{"formula": "InGaN2", "sg": "P3m1, #156", "case": "biaxial ε∥ = +4.5%, (0001) plane", "xc": "HSE06@PBE", "calculated Eg (direct) [eV]": 1.140, "measured": "In0.5Ga0.5N (alloy, wurtzite, P63mc): band gap 1.75 eV (film, 295 K, optical absorption)"}
{"formula": "CuInAsCl", "case": "ultrathin sheet", "xc": "DFT-LDA", "average nearest-neighbor distance [Å]": 2.468, "thickness d from the bottommost to the topmost atom [Å]": 3.960, "lattice constant a [Å]": 3.991, "average distance from the In site to its 7 nearest neighbors [Å]": 2.933}
{"formula": "VNbSiN", "sg": "R3m, #160", "xc": "PET-OMat-S (machine-learned potential)", "C11 [GPa]": 202.7, "C12 [GPa]": 136.7, "C13 [GPa]": 172.2, "C33 [GPa]": 260.3, "C44 [GPa]": -1.51}
{"formula": "HfZrCrN3", "sg": "I4mm, #107", "xc": "GGA-PBE", "magnetic moment per atom [μB/atom]": 0.43}
{"formula": "GeSi3O8", "sg": "Immm, #71", "case": "+1.5% shear deformation between [010] and [001]", "xc": "r²SCAN", "electron band mass [m_0]": 0.40}
{"formula": "lonsdaleite (C)", "sg": "P6_3/mmc, #194", "xc": "revPBE", "C33 [GPa]": 1249, "C44 [GPa]": 443.0}
{"formula": "SnSi3CGe3", "sg": "Cm, #8", "case": "biaxial ε∥ = -1.5%, (001) plane", "xc": "GGA-PBEsol", "strain energy [meV/atom]": 5.103, "direction-averaged in-plane stress σip (positive for tension) [GPa]": -2.696}
{"formula": "Fe4Co", "sg": "Fmmm, #69", "xc": "DFT-LDA", "magnetic moment per atom [μB/atom]": 2.37}
{"formula": "PbZrO3", "sg": "P4mm, #99", "xc": "GGA-PBE", "reciprocal of the direction-averaged inverse hole effective mass [m_0]": 0.574}
{"formula": "Zr2TiGeO8", "sg": "Cm, #8", "case": "P = 10 GPa", "xc": "r²SCAN", "calculated Eg (direct) [eV]": 4.055}
{"formula": "SiGe", "sg": "P1, #1", "case": "P = 5 GPa", "xc": "GGA-PBE", "lattice constant a [Å]": 5.660, "b [Å]": 5.827, "unit-cell edge length c [Å]": 5.827, "D_calc [g/cc]": 4.489, "average nearest-neighbor distance [Å]": 2.374, "shortest Ge–neighbor distance in the first coordination shell [Å]": 2.402}
{"formula": "Ag3Sn", "sg": "I4/mmm, #139", "xc": "r²SCAN", "remark": "doubtful", "density of states N(E) averaged over approximately EF ± 0.2 eV [states/eV per atom]": 0.239, "⟨vF⟩ [10⁵ m/s]": 9.971}
{"formula": "hexagonal Rb3Sb", "sg": "P6_3/mmc, #194", "xc": "PBE0@PBE", "calculated Eg (direct) [eV]": 1.421, "measured": "Rb3Sb (cubic, Li3Bi type, Fm-3m): band gap 1.0 eV (p-type)"}
{"formula": "MnSnSe3", "sg": "R3, #146", "xc": "GGA-PBE", "magnetic moment per atom [μB/atom]": 0.69}
{"formula": "SnHfO3", "sg": "R-3, #148", "case": "ε_biax = -4.5% in the (0001) plane, all other strains zero", "xc": "PBE0@PBE", "calculated Eg (direct) [eV]": 4.322}
{"formula": "WNiSi4", "sg": "C2/m, #12", "xc": "PET-OMat-S (machine-learned potential)", "bulk modulus K [GPa]": 162}
{"formula": "MnFe2Ni9", "sg": "Cmmm, #65", "case": "P = 9 GPa", "xc": "DFT-LDA", "density of states N(E) averaged over approximately EF ± 0.4 eV [states/eV per atom]": 0.974, "electron spin polarization in an energy window around EF [%]": -19.10, "maximum local spin moment [Bohr magnetons]": 2.904}
{"formula": "VNbC2", "sg": "P4/mmm", "xc": "GGA-PBE", "Debye characteristic temperature from elastic data [K]": 831.5}
{"formula": "cubic Laves phase ScCo2", "xc": "GGA-PBE", "cell volume per atom [A^3/atom]": 13.7, "measured": "volume 13.63 Å³/atom (diffraction)"}
{"formula": "TiCo2Ni", "sg": "P4/mmm", "case": "+1.6% biaxial strain in the (100) plane", "xc": "r²SCAN", "remark": "doubtful", "magnetic moment per atom [μB/atom]": 0.45}
{"formula": "ScAlN2", "sg": "C2/m, #12", "xc": "GW (G0W0@PBEsol)", "calculated band gap [eV]": 2.97}
{"formula": "VMn3O8", "sg": "Pmmm", "case": "+1.5% biaxial strain in the (010) plane", "xc": "GGA-PBE", "remark": "doubtful", "magnetic moment per atom [μB/atom]": 0.32}
{"formula": "wurtzite ZnS", "case": "wurtzite starting geometry", "xc": "HSEsol", "calculated Eg (direct) [eV]": 3.311, "measured": "band gap 3.91 eV (2H, 2 K, gap at Gamma)"}
{"formula": "face-centered cubic Pd", "case": "P = 3 GPa", "xc": "DFT-LDA", "density of states N(E) averaged over approximately EF ± 0.2 eV [states/eV per atom]": 2.163, "⟨vF⟩ [10⁵ m/s]": 2.963}